| formula | symmetry | case | experiment | theory | remark | result |
|---|---|---|---|---|---|---|
| SnS | - | 2D sheet, in the unit cell of SnSe | - | HSE06@PBE | - | theoretical minimum vertical band gap 2.136 eV |
| VFe6Co5 | Cmmm | +6.75% shear strain between [100] and [010] | - | WC | doubtful | DOS near E_F (about ±0.4 eV) 0.778 states/eV per atom; spin polarisation of the electronic states near the Fermi level -44.54 %; max. atomic spin moment m_s 2.788 Bohr magnetons |
| Ti2VTa2C5 | R-3m | +1.5% biaxial strain in the (0001) plane | - | PET-OMAD-S (machine-learned potential) | - | cell volume per atom 10.3 Å³ per atom |
| KLaSiS4 | P21/m | +1.2% (001) biaxial strain | - | PET-OMat-S (machine-learned potential) | - | cell volume per atom 27.2 Å³ per atom |
| ScIn2GaO6 | R3 | ε_biax = +3% in the (10-10) plane, all other strains zero | - | PBEsol | - | average nearest-neighbor distance ⟨d_NN⟩ 2.077 angstrom; shortest Ga–X distance (X in the first shell) 1.989 angstrom; d_max from Ga to its first coordination shell 2.162 angstrom |
| AuCu2 | P-3m1 | - | - | PBE | - | enthalpy of formation 0.04 eV/atom |
| Hf2N | P42/mnm | +2% biaxial strain in the (001) plane | - | r2SCAN | - | DOS near E_F (about ±0.2 eV) 0.386 states/eV per atom |
| RuRh | P2/m | +2.25% (010) biaxial strain | - | PET-OMAD-S (machine-learned potential) | - | elastic strain energy 24.51 meV atom⁻¹; average in-plane stress (tensile positive) 12.58 GPa |
| ordered Ba0.5Sr0.5TiO3 | P4/mmm | +1.5% strain applied along the [001] axis | - | PBEsol | - | mean ε_trans -0.353 % |
| B2 MgAu | - | - | - | PW91 | without LO-TO splitting | ω_max(Γ) 187 cm^-1 |
| ordered WS1.5Se0.5 | - | 2D sheet, +2% in-plane biaxial strain | - | optB88-vdW | - | elastic strain energy 11.80 meV atom⁻¹; mean normal membrane stress (tension positive) 3.128 N/m |
| ScN | P63mc | on the lattice of InN | - | PBE | - | average nearest-neighbor distance ⟨d_NN⟩ 2.174 angstrom; mean distance between the scandium site and the 4 closest atoms 2.188 angstrom |
| ordered In0.25Ga0.75Te | P3m1 | - | - | LDA | doubtful: the gap is so narrow that the bands may be inverted | CBM effective mass 0.06 m_0 |
| TaNbAl6 | Cmmm | -0.75% biaxial strain in the (010) plane | - | MACE-MPA-0 (machine-learned potential) | without LO-TO splitting | ω_max(Γ) 391 cm^-1 |
| SnGeSSe | - | sheet, +1% uniaxial strain along a shortest lattice vector | - | GLLB-SC | - | theoretical minimum vertical band gap 1.735 eV |
| CaZnSi2O6 clinopyroxene | - | - | - | PBEsol | - | theoretical minimum vertical band gap 4.186 eV |
| TiC | Fm-3m | in the unit cell of HfC | - | PBE | without LO-TO splitting | ω_max(Γ) 301 cm^-1 |
| Ti3MoSi2C6 | C2 | +2% biaxial strain in the (001) plane, other dimensions held | - | r2SCAN | - | average nearest-neighbor distance ⟨d_NN⟩ 1.969 angstrom; shortest Mo–X distance (X in the first shell) 2.009 angstrom; d_max from Mo to its first coordination shell 2.024 angstrom |
| FePt2Co | Pmmm | - | - | PBEsol | - | lowest q = 0 optical phonon frequency ν_opt (minus sign if imaginary) 85.02 cm^-1 |
| ordered Hf0.5Zr0.5STe0.5Se0.5 | Pm | -1.2% (001) biaxial strain | - | PBE+D3(BJ) | - | cell volume per atom 24.2 Å³ per atom |
| La3Ti2N3O4 | I-4m2 | -1% strain applied along the [110] axis | - | PBE | - | direction-averaged hole mass m_h (harmonic mean) 0.624 m_0; elastic strain energy 1.032 meV atom⁻¹; σ (uniaxial, tension positive) -2.357 GPa |
| ordered Hg0.25Zn0.75Se0.5Te0.5 | Pmm2 | under uniaxial strain of +1.5% in the [100] direction, other dimensions fixed | - | Stillinger-Weber (force field) | without LO-TO splitting | ω_max(Γ) 303 cm^-1 |
| BeZnSe2 | P3m1 | +1.5% shear strain between [0001] and [11-20] | - | PBE | - | elastic strain energy 0.433 meV atom⁻¹; tangential stress 0.453 GPa |
| hcp Fe | P63/mmc | - | - | r2SCAN | - | DOS near E_F (about ±0.2 eV) 1.090 states/eV per atom; mean Fermi velocity ⟨v_F⟩ 4.028 10⁵ m/s |
| TaW3S8 | Pmm2 | +1% biaxial strain in the (010) plane | - | r2SCAN+D3(BJ) | - | lattice parameter a 3.242 angstrom; unit-cell parameter b 12.23 angstrom; c-axis lattice parameter 5.621 angstrom; D_calc 7.369 g/cm^3; average nearest-neighbor distance ⟨d_NN⟩ 2.420 angstrom; shortest W–X distance (X in the first shell) 2.412 angstrom |
| CdI2-type PtSe2 | - | - | - | PBE+D3(BJ) | without LO-TO splitting | ω_max(Γ) 216 cm^-1 |
| delafossite CuInO2 | - | - | - | PW91 | - | lowest q = 0 optical phonon frequency ν_opt (minus sign if imaginary) 121.2 cm^-1 |
| HfO2 | P42/nmc | +2% biaxial strain in the (110) plane | unstrained HfO2 (P21/c): volume = 11.53 Å³/atom (diffraction) | PBEsol | - | cell volume per atom 11.1 Å³ per atom |
| ordered Si0.5Sn0.5 | P63mc | - | - | LDA | - | cell volume per atom 26.2 Å³ per atom |
| CoPd2Ni | Cm | - | - | EAM (force field) | - | G_VRH 51.71 GPa; E_VRH 141.1 GPa; ν_H 0.364; longitudinal sound speed in the polycrystalline material 4.817 km s⁻¹; v_t (polycrystal) 2.225 km s⁻¹; θ_D^el 316.3 K |
| L12 VPt3 | - | -1.5% (111) biaxial strain | unstrained VPt3 (Pm-3m): volume = 14.59 Å³/atom (diffraction) | PET-OMat-S (machine-learned potential) | - | cell volume per atom 14.7 Å³ per atom |
| ordered Ba1.5Sr0.5ZrNbO6 | I4mm | - | - | PBEsol | - | enthalpy of formation -3.14 eV/atom |